{"formula": "gallium oxide chloride (GaOCl)", "sg": "Pca2₁", "case": "(010) slab", "xc": "r²SCAN+rVV10", "surface formation energy [J m⁻²]": 0.09}
{"formula": "SrPo3", "sg": "I4/mmm", "xc": "r²SCAN", "remark": "the magnetic order is undecided", "total magnetic moment per atom [μB per atom]": 0.17}
{"formula": "Cs2SnTe4", "sg": "C2", "case": "(110) surface", "xc": "r²SCAN+rVV10", "remark": "may be polar", "surface formation energy [J m⁻²]": 0.21}
{"formula": "Hf₃ZrN₄", "sg": "Pm3̄m", "xc": "r²SCAN", "bulk modulus B [GPa]": 278}
{"formula": "Ti4Be5Si3", "sg": "P2", "xc": "r²SCAN", "shear elastic modulus [GPa]": 150, "Young's modulus of elasticity [GPa]": 340}
{"formula": "Zr₄N₅", "sg": "I4/m", "xc": "r²SCAN", "formation energy [eV per atom]": -1.79}
{"formula": "YAlGe", "sg": "Cmcm", "experiment": "volume 20.31 Å³/atom (diffraction)", "xc": "r²SCAN", "average volume per atom [Å³/atom]": 20.3}
{"formula": "NpWO₆", "sg": "Pc", "xc": "r²SCAN+U", "shear elastic modulus [GPa]": 39, "Young's modulus of elasticity [GPa]": 83}